{"compound": "GaRhYCa", "space_group": "#38", "method": "r²SCAN", "G-modulus [GPa]": 22.6, "Young's modulus E [GPa]": 60.6, "Poisson's coefficient ν": 0.34, "theoretical density [g cm⁻³]": 5.38, "bulk modulus (K) [GPa]": 61.1, "elastic anisotropy (universal index)": 0.67}
{"compound": "Ti3Sc5N8", "space_group": "#166", "method": "r²SCAN", "G-modulus [GPa]": 187, "Young's modulus E [GPa]": 447, "Poisson's coefficient ν": 0.19, "theoretical density [g cm⁻³]": 4.73, "bulk modulus (K) [GPa]": 243, "elastic anisotropy (universal index)": 0.00}
{"compound": "V6NiAu", "space_group": "Pm-3", "method": "r²SCAN", "G-modulus [GPa]": 94.3, "Young's modulus E [GPa]": 240, "Poisson's coefficient ν": 0.27, "theoretical density [g cm⁻³]": 8.60, "bulk modulus (K) [GPa]": 176, "elastic anisotropy (universal index)": 0.49}
{"compound": "β-As2Te3", "space_group": "#166", "method": "r2SCAN+rVV10", "G-modulus [GPa]": 22.5, "Young's modulus E [GPa]": 55.3, "Poisson's coefficient ν": 0.23, "theoretical density [g cm⁻³]": 6.24, "bulk modulus (K) [GPa]": 28.7, "elastic anisotropy (universal index)": 2.2, "experiment": "bulk modulus = 37 GPa (295 K, synchrotron powder XRD in a diamond anvil cell); As2Te3 (C2/m): density = 6 g/cm³ (300 K)"}